DFT results

fluorite-type H2La (Fm-3m, #225), +3% (110) biaxial strain
functional: r2SCAN+D4
volume: 15.6 Å³ per atom
measured: unstrained H2La (Fm-3m): volume = 15.00 Å³/atom (diffraction)

BInNP (Pmc2_1, #26)
functional: DFT (r2SCAN)
volume: 13.8 Å³ per atom